Computed values

Q: What does B1WC give for Cs3Na2Cl3IBr in I-4m2, No. 119 (on the lattice of Cs3Ag2Cl3IBr)?
A: The calculated band-gap energy is 4.42 eV.

Task: estimate the DFT-LDA result for ZrTiSe4 in P2/m, No. 10.
Answer: D(E) averaged from about 0.2 eV below to about 0.2 eV above EF 0.254 states/eV per atom

Task: estimate the DFT (PBEsol) result for RuAl4Ni5 in P3m1, No. 156 (on the lattice of RuCo4Ni5).
Answer: average nearest-neighbor distance 2.401 angstrom and average Al-site bond length (12 nearest neighbors) 2.528 angstrom

Task: estimate the SevenNet-0 (machine-learned potential) result for HfZrIr6B in F-43m, No. 216 (+3% biaxial strain in the (001) plane).
Answer: volume per atom 15.2 Å³/atom

Task: estimate the HSE06+BSE result for kyanite (Al2SiO5) in P-1, No. 2 (-3.6% biaxial strain in the (100) plane, other dimensions held).
Answer: refractive index at 589 nm including excitonic effects 1.744
In experiments on unstrained Al2SiO5 (kyanite, P-1), the refractive index is 1.72 (at 589 nm).

Task: estimate the vdW-DF-C09 result for Mg6MnO8 in Fm-3m, No. 225 (-1% uniaxial strain along [001]).
Answer: net magnetization 0.20 μ_B/atom

Q: What does BEEF-vdW give for Cu3AsS4 in P-43m, No. 215 (-1.6% biaxial strain in the (001) plane)?
A: The calculated band-gap energy is 0.00 eV.
In experiments on unstrained Cu3AsS4 (Pmn21), the band gap is 1.24 eV.

Task: estimate the MACE-MPA-0 (machine-learned potential) result for Zr2AlB in R-3m.
Answer: C44 62.65 GPa, Hill-averaged Poisson ratio 0.320, longitudinal wave velocity of the polycrystalline aggregate 5.730 km s⁻¹, speed of sound (shear waves, polycrystal) 2.950 km s⁻¹ and Debye temperature from elastic wave velocities 375.6 K

Task: estimate the PBEsol+SOC result for CsNbCl3 in P63/mmc, No. 194 (on the lattice of CsVCl3) (remark: doubtful: a missing or small moment may come from starting with too little spin, or none).
Answer: calculated band-gap energy 0.00 eV

Q: What does DFT (PBEsol) give for Ba4AsS3 in Pm-3m, No. 221 (+3.6% biaxial strain in the (111) plane, other dimensions held)?
A: The D(E) averaged from about 0.2 eV below to about 0.2 eV above EF is 0.559 states/eV per atom, the energy relative to the unstrained structure is 22.91 meV atom⁻¹ and the mean in-plane stress σ∥ (positive = tensile) is 2.961 GPa.

Task: estimate the r²SCAN+D3(BJ) result for 1T-Sc2CCl2 in P-3m1, No. 164.
Answer: electron band mass 0.57 m₀

Task: estimate the optB86b-vdW result for BaAu2Al2 in C2/m, No. 12 (at 0.5 GPa).
Answer: volume per atom 22.9 Å³/atom